{"formula": "Cu3Ir", "sg": "P63/mmc", "xc": "PBEsol", "calculated band-gap energy [eV]": 0.00}
{"formula": "TiMoMgC", "sg": "P63mc", "xc": "PBEsol", "calculated band-gap energy [eV]": 0.00}
{"formula": "LaAu2Sn2", "sg": "P4/nmm", "xc": "rev-vdW-DF2", "calculated band-gap energy [eV]": 0.00}
{"formula": "WBC", "sg": "P2/c", "case": "2:2 superlattice", "xc": "vdW-DF3-opt1", "calculated band-gap energy [eV]": 0.00}
{"formula": "M'-type YTaO4", "xc": "HSE06", "calculated band-gap energy [eV]": 5.71, "expt.": "optical gap = 5.1 eV (at an unstated temperature, from absorption and luminescence, on a powder)"}
{"formula": "PbZr3", "sg": "I4/mmm", "xc": "r2SCAN", "calculated band-gap energy [eV]": 0.00, "expt.": "PbZr3 (A15, Pm-3n): band gap = 0 eV (a metal, no gap)"}
{"formula": "Ga2Al2P3Sb", "sg": "P3m1", "xc": "r2SCAN", "calculated band-gap energy [eV]": 0.15}
{"formula": "LaFI2", "case": "ultrathin sheet, bilayer, 180° twist, I on top of F", "xc": "HSE06+D3", "calculated band-gap energy [eV]": 3.80}
{"formula": "Fe2CoPt2Ni", "sg": "P4mm", "xc": "PBEsol+DMFT", "calculated band-gap energy [eV]": 0.00}
{"formula": "rutile TiO2", "sg": "P42/mnm", "xc": "DD-RSH-CAM+SOC", "calculated band-gap energy [eV]": 4.25, "expt.": "band gap = 3.0 eV (rutile, direct)"}
{"formula": "HfMn2AsP", "sg": "P4/mmm", "case": "1:1 superlattice", "xc": "PBEsol+DMFT", "calculated band-gap energy [eV]": 0.00}
{"formula": "ZrNi2SiGe", "sg": "I4mm", "case": "1:1 superlattice", "xc": "HSE06", "calculated band-gap energy [eV]": 0.00}